formula & symmetry & system & functional & remark & result & lab value \\
\hline
β-InSe & - & +2.25% shear strain between [11-20] and [1-100] & vdW-DF3-opt1 & - & calculated band gap 0.4 eV & unstrained InSe (P63/mmc): band gap 1.34 eV (12 K, photoluminescence) \\
CsRb3Cu2Sn2 & Pm, monoclinic & -0.5% biaxial strain in the (010) plane & PBEsol & - & lattice constant a 6.176 Å; lattice constant b 6.739 Å; lattice constant c 7.927 Å; density 4.117 g/cm³; mean distance to the nearest neighbour 3.065 Å; shortest distance from Sn to its first shell of neighbours 2.481 Å & - \\
Mg2Zr2AgPdIn2 & P-4m2 & - & PBEsol & - & density of states within about 0.2 eV of the Fermi level 0.413 states/eV per atom & - \\
ScBiO3 & Cc & +1.5% uniaxial strain along [001] & r2SCAN & doubtful & hole mass (harmonic mean over directions) 1.878 m_e & - \\
CH2As4 & P1, triclinic & - & HSE06+D3 & - & volume 20 Å³/atom & - \\
Tl2Te & P-3m1 & +1.5% biaxial strain in the (0001) plane & PBEsol & doubtful: it relaxed to a cell whose proportions differ from the given one's by over 8% & volume 34 Å³/atom & unstrained Tl2Te (C2/c): volume 32.68 Å³/atom (293 K, diffraction) \\
GaSc2N3 & Cmcm, orthorhombic & Cmcm order with 22% unlike pairs & PBEsol & - & volume 12 Å³/atom & - \\
VMo2TaSe8 & P3m1 & on the lattice of VMo2TaS8 & r2SCAN+rVV10 & - & spin polarisation near the Fermi level -14.26 %; largest spin moment on one atom 1.022 μB & - \\
Pd5Pt & P-62m, hexagonal & on the lattice of Pd5Ni & EAM (force field) & - & elastic constant C44 48.65 GPa; Poisson's ratio (Hill average) 0.378; longitudinal speed of sound in a polycrystal 4.829 km/s; transverse speed of sound in a polycrystal 2.139 km/s; elastic Debye temperature 295.8 K & - \\
2H-NbS2 & P6_3/mmc, hexagonal & - & rVV10 & - & density of states within about 0.2 eV of the Fermi level 0.961 states/eV per atom; shear modulus (Hill average) 20.47 GPa; Young's modulus (Hill average) 54.23 GPa; energy relative to the R3m structure 2.83 meV/atom; Poisson's ratio (Hill average) 0.325 & - \\
Cs3RbK2As2 & P3m1 & on the lattice of Cs3RbK2Sb2 & r2SCAN & - & calculated smallest direct gap 0.303 eV & - \\
Mn3Fe2Pt & P3m1, trigonal & - & PET-OMat-S (machine-learned potential) & not the ground state & formation energy 0.0 eV/atom & - \\